Calculated properties

FrInS2 in C2/c was studied in r²SCAN, where its volume equals 36.3 Å³/atom. scandium niobate (ScNbO4) in Cmc21, No. 36 (biaxially strained by +0.8% in the (001) plane) was studied in AM05, where its volume equals 12.9 Å³/atom. KRb3Li2Bi2 in Pm was studied in PBEsol, where its volume equals 39.2 Å³/atom. Within PBEsol, Cs1 H2 K1 O2 in P1, No. 1 (remark: doubtful: it relaxed to a cell whose proportions differ from the given one's by over 8%) is found to have a volume of 16.0 Å³/atom. ordered SrSe0.5Te0.5 in P4/mmm, No. 123 was studied in PET-MAD-S 1.6 (machine-learned potential), where its volume equals 34.2 Å³/atom. Within PBEsol, strontium phosphide (Sr3P2) in P-3m1, No. 164 is found to have a volume of 29.4 Å³/atom. Within HISS, Ge1 Pd5 in C2/m, No. 12 is found to have a volume of 14.9 Å³/atom. Within PBEsol, Sr5CaAg4Zn2 in C2/m (at 4 GPa) is found to have a volume of 24.9 Å³/atom. O4 Sn1 Zr1 in I41/a, No. 88 was studied in r²SCAN+D3(BJ), where its volume equals 11.4 Å³/atom. Within HSE06, cubic CsHgCl3 in Pm-3m is found to have a volume of 30.5 Å³/atom. In experiments on CsHgCl3 (Pm-3m), the volume is 32.20 Å³/atom (diffraction). ordered Sr0.75Ba0.25S in Pm-3m, No. 221 was studied in SevenNet-l3i5+D3(BJ) (machine-learned potential), where its volume equals 28.5 Å³/atom. O8 Ta2 W1 in Cm, No. 8 (biaxially strained by +0.75% in the (001) plane) was studied in SevenNet-0 (machine-learned potential), where its volume equals 14.4 Å³/atom.